formula  symmetry  case  measured  method  result
ZrTiGe  #189  -  -  optB88-vdW  density of electronic states g(E) within roughly 0.2 eV on either side of the Fermi level 0.689 states/eV per atom
Ag2BiAsO6  #5  -  -  sX-LDA  average volume per atom 13 Å³ per atom
WCo  #51  -  -  HSE06  average volume per atom 13 Å³ per atom
LaErIr2Al  #5  -  -  PBEsol  density of electronic states g(E) within roughly 0.4 eV on either side of the Fermi level 1.335 states/eV per atom; spin polarization around the Fermi energy -61.89 %; maximum local spin moment 2.570 μB
CsRbTe  #129  -  -  PET-OMAD-S (machine-learned potential)  heat of formation -1.0 eV atom⁻¹
V3Co4Zn  #166  -  -  r²SCAN  average volume per atom 12 Å³ per atom
Ca3MgN  Pm-3m  -  -  optB88-vdW  heat of formation -0.6 eV atom⁻¹
Ca2RhAuN  P4/mmm  -  -  r2SCAN+D3(BJ)-ATM  average volume per atom 19 Å³ per atom
CdZn6S7  #160  +1.8% shear, axes [11-20] and [0001]  -  PET-OMat-S (machine-learned potential)  min. optical phonon freq. at Γ (imag. as negative) 32.25 cm-1
scandium disilicide (ScSi2)  #63  -  ScSi2 (P6/mmm): volume 15.02 Å³/atom (diffraction)  PBEsol  average volume per atom 16 Å³ per atom
V5Ru  #65  (100)-plane biaxial strain: +0.75%  -  LDA  density of electronic states g(E) within roughly 0.2 eV on either side of the Fermi level 0.985 states/eV per atom
SrHgO2  #194  cell parameters taken from CaHgO2  -  vdW-DF2  calculated band gap 2.2 eV